Task: estimate the MACE-MPA-0 (machine-learned potential) result for sodium zinc orthosilicate [C222₁, no. 20].
Answer: Hill-averaged shear modulus GH 25.79 GPa, Hill-averaged Young's modulus 68.83 GPa, ν_VRH 0.334, longitudinal sound speed in the polycrystalline material 5.722 km s⁻¹, vt (polycrystal) 2.854 km s⁻¹ and Debye temperature ΘD from the average sound velocity 402.0 K

Q: What does PBE+U give for Sr₄Co₂In₂O₉ [Fmmm, no. 69]?
A: The largest on-site spin moment is 2.540 μB.

When unstrained Ga0.2In0.8P (alloy, F-43m) is measured, the band gap is 1.54 eV (single crystal, 300 K, direct, absorption).
Q: What does DFT-PBE give for In4GaP5 [Imm2] (+1.5% uniaxial strain along [001])?
A: The computed energy band gap is 0.4 eV.

Measurements on SnS2 (P-3m1) find a band gap of 2.2 eV (298 K, direct).
Q: What does PBEsol+D3 give for berndtite (tin(IV) sulfide) [P-3m1, no. 164]?
A: The computed energy band gap is 1.1 eV.

Task: estimate the DFT-HSE06 result for ZnSiN2 [P3m1] (at 3 GPa).
Answer: computed energy band gap 1.9 eV

Task: estimate the DFT-r2SCAN result for InGa5As5Sb [P3m1] (-2.4% biaxial strain in the (0001) plane).
Answer: computed energy band gap 0.0 eV

Experimentally, TiO2 (I41/amd) has a volume of 11.36 Å³/atom (diffraction).
Q: What does DFT-PBEsol give for anatase (titania)?
A: The volume is 11 Å3/atom.

Q: What does r²SCAN+rVV10 give for ordered SnS₀.₂₅Se₀.₇₅ [Pm, no. 6]?
A: The electron effective mass m* is 0.27 m0.

Task: estimate the DFT-r2SCAN result for WAl5 [P6322] (+0.8% uniaxial strain along [0001]).
Answer: D(E) averaged from about 0.4 eV below to about 0.4 eV above EF 0.170 states/eV per atom, strain energy per atom 0.915 meV atom⁻¹ and applied uniaxial stress (σ > 0 for tension) 2.269 GPa

Task: estimate the DFT-PBE result for Mn₃Ru₃In₂C₂ [Pmmm, no. 47] (remark: not the ground state).
Answer: D(E) averaged from about 0.2 eV below to about 0.2 eV above EF 0.630 states/eV per atom, near-EF spin polarization -34.09 % and largest on-site spin moment 2.832 μB

Q: What does PET-MAD-S 1.6 (machine-learned potential) give for ordered Ta₀.₅Nb₀.₅N [P-6m2, no. 187] (ordered P-6m2 structure with 62% unlike-atom pairs)?
A: The total energy minus that of the P-6m2 configuration in which 25% of pairs are unlike is -2.301 meV atom⁻¹.

Q: What does PET-OMat-S (machine-learned potential) give for Hf₂Ti₅IrSi₈ [Pm, no. 6] (under biaxial strain of +3.6% in the (010) plane)?
A: The volume is 16 Å3/atom.

Q: What does HSE06@PBE give for PI3 [P63]?
A: The computed energy band gap is 2.8 eV.

Q: What does MACE-MPA-0 (machine-learned potential) give for KLaZr2O6 [Fm-3m]?
A: The heat of formation is -3.2 eV/atom.

Q: What does DFT-PBE give for Cs₂CoP₂ [Cmcm, no. 63]?
A: The heat of formation is -0.4 eV/atom.

Q: What does rev-vdW-DF2 give for YGe₂SbTe₅ [P3m1, no. 156] (2 GPa) (remark: doubtful)?
A: The electron effective mass m* is 0.39 m0.

Task: estimate the DFT-PBE result for NaLaZr2O6 [Fm-3m].
Answer: relative energy vs. the I-42m polymorph 105.9 meV atom⁻¹

Q: What does DFT (LDA) give for gadolinium hexaboride [Pm-3m, no. 221] (remark: doubtful)?
A: The D(E) averaged from about 0.2 eV below to about 0.2 eV above EF is 0.118 states/eV per atom and the near-EF spin polarization is 7.78 %.

Q: What does SevenNet-l3i5 (machine-learned potential) give for MgCoO₂ [R-3m, no. 166] (2 GPa)?
A: The volume is 10 Å3/atom.

Task: estimate the DFT-PBE result for cubic Laves phase LaIr₂ (remark: doubtful).
Answer: D(E) averaged from about 0.2 eV below to about 0.2 eV above EF 0.552 states/eV per atom

Task: estimate the DFT-PBE result for Ti3NiSi4 [Pm].
Answer: D(E) averaged from about 0.2 eV below to about 0.2 eV above EF 0.483 states/eV per atom

Task: estimate the DFT-PBEsol result for YGaN2 [Cm] (on the lattice of InGaN2) (remark: doubtful).
Answer: hole conductivity effective mass (directional harmonic mean) 3.089 m0

Task: estimate the DFT-PBEsol result for ZrTaTi₂Si₄ [Pmm2, no. 25] (3 GPa).
Answer: volume 15 Å3/atom

Task: estimate the DFT-PBEsol result for Rb2K3Cl5 [C2/m] (-1% biaxial strain in the (001) plane).
Answer: electron effective mass m* 0.37 m0

Q: What does DFT-r2SCAN give for HfZrO4 [I-4m2] (+1.5% shear strain between [110] and [001])?
A: The strain energy per atom is 0.236 meV atom⁻¹ and the σ_shear is 0.357 GPa.

Q: What does DFT-PBE give for CdZn3S2Se2 [P3m1] (-3.6% biaxial strain in the (0001) plane)?
A: The hole conductivity effective mass (directional harmonic mean) is 0.309 m0, the strain energy per atom is 22.83 meV atom⁻¹ and the average in-plane normal stress (+ tensile, − compressive) is -4.401 GPa.

Task: estimate the PBE+U result for KVAl₁₀O₁₇ [Cm, no. 8].
Answer: heat of formation -3.3 eV/atom

Q: What does PW91 give for Au₂PdIn [P4/mmm, no. 123] (ε_biax = -3% in the (001) plane, all other strains zero)?
A: The D(E) averaged from about 0.2 eV below to about 0.2 eV above EF is 0.400 states/eV per atom and the average electron speed at the Fermi level is 7.410 10⁵ m/s.

Q: What does DFT-HSE06 give for a 2D sheet of titanium(IV) telluride (remark: doubtful: this k-mesh is coarse for a metal)?
A: The work function Φ is 4.8 eV.

Task: estimate the PET-OMat-S (machine-learned potential) result for LiLa₂RuO₆ [P2₁/c, no. 14] (ε_biax = +1.5% in the (100) plane, all other strains zero) (remark: not the ground state).
Answer: strain energy per atom 3.938 meV atom⁻¹ and average in-plane normal stress (+ tensile, − compressive) 3.227 GPa

Q: What does DFT-PBEsol give for NbMnPb [P-62m]?
A: The D(E) averaged from about 0.2 eV below to about 0.2 eV above EF is 0.804 states/eV per atom, the near-EF spin polarization is -15.91 % and the largest on-site spin moment is 3.037 μB.

Task: estimate the DFT-PBE result for SrPbTi₂O₆ [P4/mmm, no. 123] (under biaxial strain of +0.75% in the (001) plane).
Answer: strain energy per atom 1.295 meV atom⁻¹ and average in-plane normal stress (+ tensile, − compressive) 2.374 GPa